Computed values

Compound; Space group; System; experimental value; Method; Remark; Result
CrIrTe; Cmcm; under 6 GPa; -; LDA; -; "R at 589 nm 55.45 %; index of refraction n for 589 nm light 4.941; k at 589 nm 3.011; index of refraction n for 193 nm light 1.567; k at 193 nm 1.969"
Mn2NiPd; P4/nmm; -; -; PBEsol+DMFT; not the ground state; "long-time d-shell moment in the paramagnet (maximum over sites) 3.712 μB; largest equal-time local magnetic moment of any d shell 3.835 μB"
GaAl4PAs4; R3m; shear strain of +2.25% between the [1-100] and [11-20] directions; -; PET-OMAD-S (machine-learned potential); -; "E_strained − E_unstrained 1.443 meV/atom; shear component of the stress tensor 0.923 GPa"
PuAl3; Pm-3m; -; -; HSE03; -; calculated Eg 0.00 eV
SnHgZn2S4; I-42m; -; -; HSE06; -; "ρ 4.913 g cm⁻³; average distance from each atom to its closest neighbor 2.453 Å; cell length a 5.703 Å; length of lattice vector c 12.02 Å; mean Sn-site bond distance (CN = 4) 2.763 Å"
MoMnSe4; C2/m; -; -; r2SCAN+rVV10; -; magnetic moment per atom 0.65 Bohr magnetons per atom
cubic perovskite lanthanum gallium oxide; -; -; -; HSE06; -; heat of formation -2.80 eV per atom
Ta5VPtSb; Pmm2; -; -; r2SCAN; -; "ρ 15.21 g cm⁻³; average distance from each atom to its closest neighbor 2.626 Å; cell length a 5.175 Å; b 5.210 Å; length of lattice vector c 5.150 Å; mean Pt-site bond distance (CN = 12) 2.887 Å"
Zr6CrSb2; P-62m; -; -; r2SCAN; -; electronic density of states near the Fermi level (within about 0.2 eV) 0.850 states/eV per atom
HfRhP; Pnma; -; -; PBEsol; -; Debye temperature from elastic constants 424.6 K
In2BiSb; P-4m2; -; -; r2SCAN; -; heat of formation -0.16 eV per atom
carbon disulphide; P42/mnm; under 4.5 GPa; CS2 (Cmce) at ambient pressure: highest zone-centre phonon = 1530 cm⁻¹ (ATR infrared); rVV10; without LO-TO splitting; highest phonon wavenumber at q = 0 (without LO–TO splitting) 1485 cm-1